KRh2P2 (I4/mmm, #139) by GGA-PBEsol → volume per atom 19.4 Å³ per atom; vs observed: volume = 19.59 Å³/atom (diffraction)